zinc-blende BePo (space group F-43m)
functional: r2SCAN+rVV10
ρ: 7.24 g/cc
energy relative to the most stable decomposition products: -105 meV per atom
cohesive energy (E_coh): 3.28 eV per atom
measured: density = 7.3 g/cm³ (sphalerite)

Rb4MgHgF8 (space group Cmmm)
functional: DFT-HSE06
calculated VBM–CBM gap: 5.3 eV

HoScCF2 (space group P3m1)
functional: DFT-r2SCAN
remark: 4f moments left out
total magnetic moment per atom: 0.0 μ_B/atom

Ba3WO6 (space group Fm-3m)
functional: DFT-HSE06
calculated VBM–CBM gap: 4.1 eV

LaPt (211) surface (space group Pm-3m)
functional: r2SCAN+rVV10
surface energy per unit area: 1.0 J/m^2

Mo(100)|CaO|MnO at −0.3% strain
functional: PBE+U
work function (WF): 2.60 eV
energy of ordering (ΔE_order): 14.2 meV
2D stress of the film: -6.97 N/m
W_sep: 1.57 J/m^2

Ge:Ga (N_Ga = 10^20 cm⁻³, T_growth = 700 °C)
functional: our DFT code (r2SCAN)
common logarithm of the number of holes per cubic centimeter: 20.00
acceptor energy level: 0.00847 eV
solute supersaturation Δμ: -0.566 eV

ThTe2 (100) surface (space group Pnma)
functional: r2SCAN+rVV10
surface energy per unit area: 0.6 J/m^2

Li2PtBi (space group F-43m)
functional: r2SCAN+rVV10
ρ: 10.23 g/cc
energy relative to the most stable decomposition products: 1 meV per atom
cohesive energy (E_coh): 3.52 eV per atom
total density of states (TDOS) at EF: 0.30 per eV per atom

YRuIn (space group Pnma)
functional: DFT-r2SCAN
ρ: 7.99 g/cc
energy relative to the most stable decomposition products: 50 meV per atom
cohesive energy (E_coh): 4.69 eV per atom
total density of states (TDOS) at EF: 0.68 per eV per atom

Mg3BN3 (space group P63/mmc)
functional: mBJ
calculated TB-mBJ direct–fundamental bandgap difference ΔEg: 0.00 eV

Rb3BaAu2Sn2 (space group R-3m), spin-paired calculation
functional: DFT-PBE
ρ: 4.51 g/cc
cohesive energy (E_coh): 2.45 eV per atom
total density of states (TDOS) at EF: 1.18 per eV per atom

Ir(111) with a top layer of Pt3Pd (temp. 30 °C, pressure 2000 Pa)
functional: our DFT code (PBE)
minimum exchange energy with the second layer: 0.45 eV
activation energy of the reaction between O and H atoms: 0.89 eV
ΔE‡(OH + H): 0.31 eV
log10 of the cleaning time in s: 1.86

Al2AsSb grown cation-first on Ga3InAs4 that is strained by −1.2%
functional: DFT-PBEsol
magnitude of the barrier-layer strain εb: 3.70 %

TcNi3Ge4 (space group Pm)
functional: DFT-r2SCAN
cell volume per atom: 14 A^3/atom

NaVO2(OH)2 (space group P212121)
functional: DD-r2SCANH
energy by which the lowest direct gap exceeds the band gap with the DD-r2SCANH functional: 0.00 eV

Ni6InTe2 (space group Cmcm)
functional: r2SCAN+rVV10
ρ: 8.92 g/cc
cohesive energy (E_coh): 4.24 eV per atom
total density of states (TDOS) at EF: 0.556 per eV per atom

CdS on Ga3InAs4 at +0.8% strain, cation first
functional: VASP (LAK)
remark: positive if it keeps its carrier in the second material
VB offset: 1.66 eV
ΔECB: -0.543 eV

Lu3InTe5 (space group Pm)
functional: r2SCAN+rVV10
total magnetic moment per atom: 0.0 μ_B/atom

K3VO4 (space group Pnma), no spin
functional: DFT-r2SCAN
cell volume per atom: 17 A^3/atom
measured: K3VO4 (I-42m): volume = 17.82 Å³/atom (diffraction)

Mg–P in Al4Ga31In1N36
functional: HSE06 with charge correction, and PBE+U band edges corrected to HSE06
defect level (VBM = 0): 1.157 eV
PL energy: 1.87 eV

Pt2HfAl (space group P63/mmc)
functional: r2SCAN+rVV10
cell volume per atom: 17 A^3/atom

LaNdPt2CdSnGe2 (space group Immm)
functional: DFT-PBEsol
enthalpy of formation: -0.9 eV per atom

Ti3Nb2Si3 (space group P63/mcm), helium interstitial
functional: DFT-r2SCAN
He binding energy (one added atom): -2.02 eV
relaxation volume of one He interstitial: 3.8 Å^3
change in total magnetic moment of the cell on adding one He atom: 0.00 Bohr magnetons